Computed values

Crystal; Space group; Method; Cell volume per atom [Å³ per atom]; experiment
TlBiO2; Pm; DFT-r2SCAN; 21; -
Cs2S2O7; C2; DFT-r2SCAN; 20; -
Li2CoAs; P4/nmm; DFT-r2SCAN; 12; -
KGeTaO5; C2/c; DFT-r2SCAN; 14; KGeTaO5 (Pna21): volume = 15.31 Å³/atom (diffraction)
perovskite CsCdF3; -; DFT-r2SCAN; 18; -
fluorite-type BaCl2; -; DFT-r2SCAN; 33; volume = 32.95 Å³/atom (diffraction)
Zr3Ge2; P4/mbm; DFT-r2SCAN; 20; -
AgBiSeCl2; Cmcm; r2SCAN+D4; 25; -
ZnAl; P-6m2; DFT-PBEsol; 15; -
Cu3GaBr2Cl4; P31m; r2SCAN+D4; 24; -
Cs2SnI6 double perovskite; -; DFT-r2SCAN; 46; volume = 43.67 Å³/atom (293 K, diffraction)
ScMoO4; C2/m; DFT-r2SCAN; 11; -